Computed values

Compound, Symmetry, System, Method, Remark, Result, experiment
Ag3PS3, #160, -, r2SCAN+D4, -, total magnetic moment per atom 0.00 μ_B/atom, -
CsSiI3, #160, -, r²SCAN, -, ΔHf -0.81 eV per atom, -
CrK3Te3, #193, -, r²SCAN, -, atomic volume 39.1 Å³/atom, -
BiYTe3, #160, -, r2SCAN+rVV10, -, atomic volume 34.5 Å³/atom, -
GdPt2In, P63/mmc, -, r²SCAN, the magnetic order is undecided, total magnetic moment per atom 1.80 μ_B/atom, -
Al3Tl2K2F13, #14, -, r2SCAN+rVV10, -, ΔHf -3.38 eV per atom, -
UMgSn, I4/mmm, -, GGA-PBE, -, largest atom-resolved magnetic moment 2.58 μ_B; spontaneous magnetization 0.00 T; absolute spin polarisation at the Fermi level 0.0 %; ferromagnetic stabilization energy relative to the lowest competing magnetic order -30 meV per magnetic atom, -
Fe4Pt9Au3, P4/mmm, -, r²SCAN, -, density 17.69 g/cm³; energy relative to competing phases 26 meV per atom; atomisation energy per atom 5.23 eV per atom; N(EF) 0.57 per eV per atom, -
IrF9, #164, -, GGA-PBE, -, calculated energy band gap 1.02 eV, -
SnVRh2, #225, -, GGA-PBE, -, atomic volume 15.7 Å³/atom, volume 14.84 Å³/atom (diffraction)
cubic RbBH4, F-43m, -, HSE06, -, calculated direct gap Eg^dir 7.45 eV, -
rhombohedral barium metatitanate, -, NM calculation, r²SCAN, -, ΔHf -3.41 eV per atom, "BaTiO3 (P4mm): formation enthalpy -1660 kJ/mol (298 K, Barin's thermochemical tables)"
TaCuS3, #62, -, HSE06, -, calculated direct gap Eg^dir 1.05 eV, "optical gap 1.0 eV (roughly, at an unstated temperature, by diffuse reflectance, on a powder)"
Ru5CoZr2B2, #127, -, r²SCAN, -, largest atom-resolved magnetic moment 2.25 μ_B; spontaneous magnetization 0.27 T; absolute spin polarisation at the Fermi level 14 %; ferromagnetic stabilization energy relative to the lowest competing magnetic order 9 meV per magnetic atom, -
RuCdBr6, #5, -, r2SCAN+rVV10, -, ΔHf -0.60 eV per atom, -
chalcopyrite BeCN2, I-42d, -, r²SCAN, -, density 3.34 g/cm³; atomisation energy per atom 5.71 eV per atom, -
CrCa2SbO6, #163, -, r2SCAN+U, -, ΔHf -2.56 eV per atom, -
Ga2NbTi, #139, -, r²SCAN, -, atomic volume 15.8 Å³/atom, -
Ni3Fe2Y, #65, -, r²SCAN, -, density 7.42 g/cm³; energy relative to competing phases 30 meV per atom; atomisation energy per atom 4.78 eV per atom; N(EF) 0.69 per eV per atom, -
ordered K1.5Na0.5O, #115, -, r²SCAN, -, ΔHf -1.16 eV per atom, -
ScHS2, #36, -, vdW-DF3-opt2, -, ΔHf -1.30 eV per atom, -
Cs2HfF6, P-3m1, -, r²SCAN, -, ε∞ (r2SCAN) 2.23, -
YLiSe2, #166, -, r²SCAN, -, energy required to release solid Se 3.37 eV per atom; weight loss as selenium in the first decomposition step 15.6 %, -
HgPb2Cl6, #2, -, DD-r2SCANH with spin-orbit coupling, -, Eg^dir − Eg (DD-r2SCANH) 0.32 eV, -